- Cu₃Ag₄Ni [C2/m]: r²SCAN volume 14.3 Å³ per atom
- Pt4GeSi [P4/mmm]: PET-OMat-S (machine-learned potential) G_Hill 56.26 GPa, polycrystalline Young's modulus (Hill) 153.0 GPa, elastic modulus C11 253.9 GPa, elastic modulus C12 193.1 GPa, elastic modulus C13 136.9 GPa, elastic modulus C33 219.3 GPa
- Ni₂Pd₃Co₄ [C2/m]: HSE06 near-Fermi-level density of states (DOS, window half-width ≈ 0.2 eV) 0.298 states/eV per atom, spin polarisation near the Fermi level -32.52 %, largest atomic spin magnetic moment 2.325 Bohr magnetons
- FeMo₂B₂ [P4/mbm], ε_biax = +1.6% in the (110) plane: PBEsol+DMFT largest paramagnetic-state d-shell local moment at long times 1.649 Bohr magnetons, max. d-shell μ_inst 2.229 Bohr magnetons
- NiIrSi [P4/nmm], at 3 GPa: PBEsol near-Fermi-level density of states (DOS, window half-width ≈ 0.2 eV) 0.768 states/eV per atom
- Al₃PdRh₂Hf₃ [P6̄2m], under biaxial strain of -3% in the (0001) plane, other dimensions fixed: PBEsol (remark: doubtful) strain energy per atom 36.55 meV per atom
- La₃O₄At [P4/mmm]: r2SCAN+rVV10 onset energy of strong light absorption (abs. coeff. 10/μm) 4.399 eV, R at 589 nm 14.90 %, index of refraction at 589 nm 2.257, extinction coefficient at 589 nm 0.000, index of refraction at 193 nm 2.215, extinction coefficient at 193 nm 1.593
- TiNb₄TaC₃ [Cm]: PBEsol formation energy from the elements -0.60 eV/atom
- PtGe₄ [P3₁21]: LDA (remark: doubtful: the average over energy may be far from the value at the Fermi level itself, and can even change the other way) near-Fermi-level density of states (DOS, window half-width ≈ 0.4 eV) 0.266 states/eV per atom
- GaAlZn₄O₇ [P6₃/mmc], ε_biax = -1.5% in the (0001) plane: PBEsol+D3 computed band gap 1.30 eV
- ZnCuNiSr [R3m]: PBEsol+SOC near-Fermi-level density of states (DOS, window half-width ≈ 0.2 eV) 0.484 states/eV per atom
- CoCuSe₂ [P4̄m2]: r2SCAN+rVV10 (remark: not the ground state; doubtful) compression modulus 28 GPa
- rock-salt TiC [Fm3̄m]: r²SCAN volume 10.2 Å³ per atom; vs observed: volume 10.13 Å³/atom (diffraction)
- In₂Au₂Mg₂Sr [R3̄m]: optB88-vdW computed band gap 0.00 eV
- HgAg₂GeO₄ [C2]: vdW-DF-cx near-Fermi-level density of states (DOS, window half-width ≈ 0.4 eV) 0.273 states/eV per atom
- Ni₇Mo [P6̄m2]: HSE06 (remark: without LO-TO splitting) highest Γ-point phonon frequency 292 cm-1
- CuPbAsS₄ [C2]: r²SCAN near-Fermi-level density of states (DOS, window half-width ≈ 0.4 eV) 0.366 states/eV per atom, configurational energy relative to the ordered I4̄ structure containing 100% unlike pairs 21.07 meV per atom
- Au2ZnGa3 [Pn-3m]: r²SCAN (remark: doubtful) near-Fermi-level density of states (DOS, window half-width ≈ 0.4 eV) 0.330 states/eV per atom
- Cu₅FeV₂ [P4̄m2]: PBEsol+SOC (remark: doubtful: the average over energy may be far from the value at the Fermi level itself, and can even change the other way) near-Fermi-level density of states (DOS, window half-width ≈ 0.2 eV) 0.807 states/eV per atom
- Mn₅C₃ [I4/mcm]: PBEsol volume 8.0 Å³ per atom
- Ga2TeSe [Ima2]: evGW0@r2SCAN computed minimum direct band gap 0.633 eV; vs observed: GaTe0.5Se0.5 (alloy, monoclinic, C2/m): band gap 1.8 eV (nanostructure, photoluminescence)
- Sc₆O [P3̄1m], ε_biax = -1.2% in the (0001) plane: r²SCAN volume 20.7 Å³ per atom
- GaRu₂LuC [Cmcm]: PET-OMat-S (machine-learned potential) (remark: without LO-TO splitting) highest Γ-point phonon frequency 930 cm-1
- MgGeN₂ [R3̄m], +1% [11̄00] uniaxial strain, lateral dimensions fixed: r2SCAN+D3(BJ) strain energy per atom 1.411 meV per atom, uniaxial stress σ (positive in tension) 4.801 GPa